Simulation summary

formula & space group & case & measured & functional & remark & result \\
\hline
HfMoFe$_2$Sb$_2$ & No. 160 & +1.5% biaxial strain in the (0001) plane & - & PBEsol & - & a 4.250 Å; lattice parameter c 20.07 Å; density ρ 9.992 g/cm3; mean NN distance 2.468 Å; shortest bond length from Hf to its first coordination sphere 2.593 Å; longest Hf–X distance (X = first-shell neighbor) 2.993 Å \\
hexagonal gallium mononitride & - & at 16 GPa & GaN (wurtzite, P63mc) at ambient pressure: band gap = 3.4 eV (at Γ) & GW (G0W0@PBEsol) & - & calculated band gap 3.73 eV \\
B$_4$N$_3$P & No. 8 & -1.5% biaxial strain in the (001) plane & - & PET-OMat-S (machine-learned potential) & - & mean atomic volume 7.2 Å³/atom \\
Ag$_2$HgV$_2$O$_7$ & No. 113 & - & - & r2SCAN & - & largest atomic spin magnetic moment 0.000 μB \\
CdZnSSe & R3m & +1% biaxial strain in the (0001) plane & Cd0.5Zn0.5S0.5Se0.5 (wurtzite, P63mc): band gap = 2.45 eV (film, 300 K, optical transmission) & r2SCAN & - & calculated smallest direct gap 1.139 eV \\
FePt$_3$ & No. 123 & at 6 GPa & FePt3 (Pm-3m) at ambient pressure: volume = 14.42 Å³/atom (diffraction) & SevenNet-0 (machine-learned potential) & - & mean atomic volume 14.3 Å³/atom \\
Mg$_3$Zn$_5$O$_8$ & No. 6 & -1% uniaxial strain along [001] & - & rigid-ion Morse (force field) & - & E$_{strained}$ − E$_{unstrained}$ 0.375 meV atom⁻¹; uniaxial normal stress (compression negative) -1.012 GPa \\
tantalum(III) nitride (TaN) & No. 194 & - & - & WC & doubtful: it includes the strain energy of another functional's geometry & energy difference ΔE with respect to the P$\bar{6}$2m phase 224.6 meV atom⁻¹ \\
Co$_3$Fe & No. 12 & - & - & EAM (force field) & - & Hill shear modulus 51.53 GPa; VRH Young's modulus 139.9 GPa; polycrystalline Poisson's ratio ν (Hill average) 0.358; v$_L$ (polycrystal) 5.197 km/s; S-wave velocity of the polycrystalline material 2.446 km/s; Debye temperature from elastic wave velocities 366.2 K \\
rutile hafnium(IV) oxide & No. 136 & +3.6% biaxial strain in the (001) plane & unstrained HfO2 (phase not stated): density = 10 g/cm³ & PBE & - & a 5.034 Å; lattice parameter c 3.162 Å; density ρ 8.721 g/cm3; mean NN distance 2.101 Å; shortest bond length from Hf to its first coordination sphere 2.101 Å; longest Hf–X distance (X = first-shell neighbor) 2.176 Å \\
NaTaSO$_2$ & No. 123 & +2% biaxial strain in the (110) plane & - & LDA & - & mean atomic volume 15.3 Å³/atom \\
SiGe & No. 6 & +1.6% uniaxial strain along [010], other dimensions held & - & SevenNet-0 (machine-learned potential) & - & E$_{strained}$ − E$_{unstrained}$ 1.883 meV atom⁻¹; uniaxial normal stress (compression negative) 1.721 GPa \\
Ag$_3$Cu$_3$Sn$_2$ & No. 6 & - & - & r2SCAN & - & a 4.860 Å; lattice constant b 4.438 Å; lattice parameter c 6.168 Å; density ρ 9.384 g/cm3; mean NN distance 2.698 Å; angle β between the conventional lattice vectors a and c 91.10 deg \\
ScInAl$_2$O$_6$ & No. 164 & - & - & MACE-MPA-0 (machine-learned potential) & - & elastic stiffness coefficient c$_{44}$ 125.4 GPa; polycrystalline Poisson's ratio ν (Hill average) 0.283; v$_L$ (polycrystal) 8.159 km/s; S-wave velocity of the polycrystalline material 4.487 km/s; Debye temperature from elastic wave velocities 670.8 K \\
HfZr$_2$TiN$_4$ & No. 12 & +1% uniaxial strain along [001] & - & r2SCAN & - & mean atomic volume 11.4 Å³/atom \\
In$_5$P$_4$Sb & No. 119 & -1% uniaxial strain along [100] & - & PBEsol & - & lattice parameter c 30.14 Å; density ρ 5.047 g/cm3; mean NN distance 2.578 Å; shortest bond length from Sb to its first coordination sphere 2.755 Å; longest Sb–X distance (X = first-shell neighbor) 2.757 Å; average strain perpendicular to the loading direction 0.300 % \\
AuCuGa2O4 & P-6m2 & - & - & HSEsol & - & calculated band gap 1.45 eV \\
SnGeSi & No. 156 & -1.2% uniaxial strain along [0001] & - & PBE & - & DOS within ~0.2 eV of E$_F$ 0.043 states/eV per atom; E$_{strained}$ − E$_{unstrained}$ 1.444 meV atom⁻¹; uniaxial normal stress (compression negative) -1.372 GPa \\
In$_2$PAs & No. 115 & -1% uniaxial strain along [001] & - & LDA & - & calculated band gap 0.00 eV \\
CdB$_4$Ge & No. 47 & - & - & MACE-MPA-0 (machine-learned potential) & doubtful: it relaxed to a cell whose proportions differ from the given one's by over 8% & E$_{form}$ 0.54 eV per atom \\
SnHfO$_4$ & No. 216 & - & - & PBEsol & - & mean atomic volume 29.3 Å³/atom \\
NaLi7O4 & P-43m & - & - & MACE-MPA-0 (machine-learned potential) & - & E$_{form}$ -1.78 eV per atom \\
perovskite caesium cadmium fluoride & - & +3.6% uniaxial strain along [001] & - & r2SCAN & - & mean atomic volume 18.4 Å³/atom \\
Tl$_2$InCrF$_6$ & No. 225 & - & - & PBE+U & - & largest atomic spin magnetic moment 2.950 μB \\